Within r2SCAN+D4+SOC, ordered ZnSe0.125Te0.875 (space group Pmm2, #25) is found to have a cell volume per atom of 27.5 Å3/atom. Within HSE06, K2CaZrSe4 (space group P2/m, #10) is found to have a cell volume per atom of 28.1 Å3/atom. Within MACE-MPA-0 (machine-learned potential), TaCu (space group Pm-3m, #221) is found to have a cell volume per atom of 14.8 Å3/atom. D8m W5Si3 (12 GPa) was studied in PET-OMat-S (machine-learned potential), where its cell volume per atom equals 14.0 Å3/atom. Experimentally, BaAg2SnSe4 (I222) has a volume of 27.81 Å³/atom (298 K, diffraction). Within r2SCAN, BaAg2SnSe4 (space group P2, #3) is found to have a cell volume per atom of 27.5 Å3/atom. Within rev-vdW-DF2, ZrTeSe4 (space group C2/m, #12) is found to have a cell volume per atom of 26.6 Å3/atom. Within PBEsol, GeSiC (space group Ima2, #46) (9 GPa) is found to have a cell volume per atom of 12.5 Å3/atom. Experimentally, unstrained Nb3Sb (Pm-3n) has a volume of 18.19 Å³/atom (diffraction). Within r2SCAN, Cr3Si-type Nb3Sb (uniaxial strain ε = -2% along [001]) is found to have a cell volume per atom of 18.2 Å3/atom. Within SevenNet-l3i5 (machine-learned potential), MnPt15 (space group Pm-3m, #221) is found to have a cell volume per atom of 15.7 Å3/atom. In3GaO (space group Pm-3m) was studied in WC, where its cell volume per atom equals 21.2 Å3/atom. Within r2SCAN, Ag3InAl2Se6 (space group I-4, #82) is found to have a cell volume per atom of 25.7 Å3/atom. Within HSE06, MgTaPd6 (space group P4/mmm) is found to have a cell volume per atom of 15.2 Å3/atom. When unstrained AuCu (P4/mmm) is measured, the volume is 14.39 Å³/atom (diffraction). AuCu (space group Pm-3m, #221) ((001)-plane biaxial strain: -1.2%) was studied in PBEsol, where its cell volume per atom equals 14.2 Å3/atom. Within PBEsol, Pb4SiGe3 (space group Pmm2) is found to have a cell volume per atom of 29.4 Å3/atom. Au3Cu2 (space group R-3m, #166) was studied in EAM (force field), where its cell volume per atom equals 15.1 Å3/atom. Pd2ScTe3 (space group P-3m1, #164) was studied in r2SCAN, where its cell volume per atom equals 24.5 Å3/atom.